First-principles data

Compound, Space group, System, Functional, Remark, V/N [Å3/atom], measured
Sb2O5, "Pbam, #55", -, SevenNet-0 (machine-learned potential), -, 12.7, Sb2O5 (C2/c): volume = 11.37 Å³/atom (diffraction)
TeP2O6F2, P-3, -, SevenNet-l3i5+D3(BJ) (machine-learned potential), -, 14.4, -
L10 FePd, "P4/mmm, #123", -, DFT-PBEsol, -, 13.2, -
Mo-Mn-Cu compound MoMnCu6, "P-6m2, #187", -, MACE-MPA-0 (machine-learned potential), not the ground state, 12.9, -
Nb-Ir compound Nb5Ir, "Cmmm, #65", P = 8 GPa, DFT-PBEsol, -, 16.2, -
TiB3, R-3m, -, SevenNet-l3i5 (machine-learned potential), -, 8.5, -
cerium cobalt silicide CeCo2Si2, "I4/mmm, #139", -, SevenNet-0 (machine-learned potential), -, 15.2, volume = 15.34 Å³/atom (diffraction)
Ti2Pt2SiGe, "P2_1/m, #11", P = 8 GPa, PET-OMat-S (machine-learned potential), -, 14.8, -
barium strontium cobalt phosphide BaSrCo4P8, "P4/mmm, #123", P = 12 GPa, SOGGA, -, 15.0, -
Co-Ru compound Co5Ru4, "I4/mmm, #139", -, DFT-PBEsol, -, 11.5, -
La2Ir4GaSn3, P-4m2, -, SevenNet-0 (machine-learned potential), -, 21.7, -
Ir-Rh-Sn compound IrRhSn4, "P4/mmm, #123", -, DFT-r2SCAN, -, 21.5, -
Fe-Ga-Al compound FeGaAl, "I4mm, #107", P = 6 GPa, DFT-r2SCAN, -, 12.1, -
potassium bismuth titanium oxide KBiTi2O6, "R3, #146", -, DFT-HSE06, -, 12.3, -
Ir-Cu compound IrCu5, "R32, #155", "(10-10) biaxial strain, ε = -0.75%", DFT-HSE06, -, 12.3, -
barium hafnium telluride Ba5Hf4Te13, "I4/mmm, #139", -, DFT-PBEsol, -, 34.9, -
WMo2NbO8, P2/m, -, PET-MAD-S 1.6 (machine-learned potential), -, 11.2, -
ZnHg4Se2Te3, "I-4m2, #119", "(001) biaxial strain, ε = -0.5%", Stillinger-Weber (force field), -, 30.2, -
gray As, R-3m, +1.2% biaxial strain in the (0001) plane, rev-vdW-DF2, -, 22.1, unstrained As (R-3m): volume = 21.53 Å³/atom (diffraction)
magnesium cadmium oxide MgCd3O4, "Cmmm, #65", ordered Cmmm structure, r²SCAN+D4, -, 12.1, -
potassium calcium tin selenide K2CaSnSe4, "P2/m, #10", -, optPBE-vdW, -, 29.5, -
potassium copper fluoride KCuF6, "R-3, #148", -, DFT (LDA), -, 11.4, -
ZnWO4, P2/c, -2% biaxial strain in the (010) plane, DFT-HSE06, -, 10.9, "unstrained ZnWO4 (P2/c): volume = 11.07 Å³/atom (293 K, diffraction)"
strontium tantalum sulfide Sr6TaS8, "Fm-3m, #225", -, SevenNet-0 (machine-learned potential), -, 28.2, -
zinc iron oxide ZnFe2O4, "I4_1/amd, #141", -, MACE-MPA-0 (machine-learned potential), doubtful, 11.4, ZnFe2O4 (Fd-3m): volume = 10.74 Å³/atom (diffraction)
Ca-Pb-Al compound Ca5Pb4Al, "P4/mmm, #123", P = 0.5 GPa, DFT-HSE06, -, 28.9, -
Ca2Ti2O5, P4/mmm, -, MACE-MPA-0 (machine-learned potential), -, 12.5, -
Ru-Cu-Al compound RuCu3Al6, "P3m1, #156", -, DFT-PBEsol, -, 14.8, -
Ag2B2SSe3, "C2, #5", ordered C2 structure with 33% unlike-atom pairs, DFT-PBEsol, -, 17.8, -
Ti4AlSiC2, "P-6m2, #187", -, PET-OMat-S (machine-learned potential), -, 13.5, -
Pt-Cu-Au compound Pt2Cu3Au3, "Pm, #6", ordered Pm structure with 33% unlike-atom pairs, EAM (force field), -, 14.6, -
niobium telluride Nb5Te2, "I4/mmm, #139", -, rVV10, -, 21.9, -